[GGA-PBE] Ca2TiGeO6 (P4/mmm): volume = 11.4 A^3/atom
[PET-OMAD-S (machine-learned potential)] orthorhombic NbMoN2 (Pnnm, #58): volume = 10.2 A^3/atom
[TPSS] alpha-tantalum, +3% biaxial strain in the (110) plane: volume = 18.5 A^3/atom [experiment: unstrained Ta (Im-3m): volume 18.06 Å³/atom (diffraction)]
[GGA-PBEsol] tetragonal La2MnAlO6 (P4/mmm, #123), at 4 GPa: volume = 10.8 A^3/atom
[GGA-PBE] α-ruthenium tetraphosphide (P21/c, #14): volume = 15.6 A^3/atom [experiment: RuP4 (P-1): volume 15.44 Å³/atom (diffraction)]
[r2SCAN+SOC] zinc-blende mercury selenide (F-43m, #216): volume = 29.5 A^3/atom [experiment: volume 27.98 Å³/atom (diffraction)]
[PET-OMAD-S (machine-learned potential)] tetragonal Sn2CGe (P-4m2, #115): volume = 21.6 A^3/atom
[r²SCAN] tetragonal Pb2ZrTiO6 (PZT 50/50) (P4mm, #99), +1.2% biaxial strain in the (001) plane: volume = 13.7 A^3/atom
[GGA-PBEsol] T-lanthanum cuprate (I4/mmm, #139), +3.6% biaxial strain in the (110) plane: volume = 13.7 A^3/atom [experiment: unstrained La2CuO4 (Cmce): volume 13.58 Å³/atom (diffraction)]
[vdW-DF] orthorhombic TaMo3S8 (Imm2, #44): volume = 20.2 A^3/atom
[GGA-PBEsol] AgInTe2 (R3m): volume = 32.9 A^3/atom [experiment: AgInTe2 (I-42d): volume 33.02 Å³/atom (diffraction)]
[r2SCAN+rVV10] B2 TiPt: volume = 15.7 A^3/atom [experiment: volume 16.26 Å³/atom (diffraction)]
[r²SCAN] LiCdH2 (P4/mmm), at 5 GPa: volume = 10.8 A^3/atom
[GGA-PBEsol] LuGaPAs (Pmm2): volume = 25.5 A^3/atom
[LDA] monoclinic Fe6ZnGe (P2/m, #10): volume = 11.4 A^3/atom
[PET-OMat-S+D3(BJ) (machine-learned potential)] perovskite lutetium chromite, at 3 GPa (remark: not the ground state): volume = 10.6 A^3/atom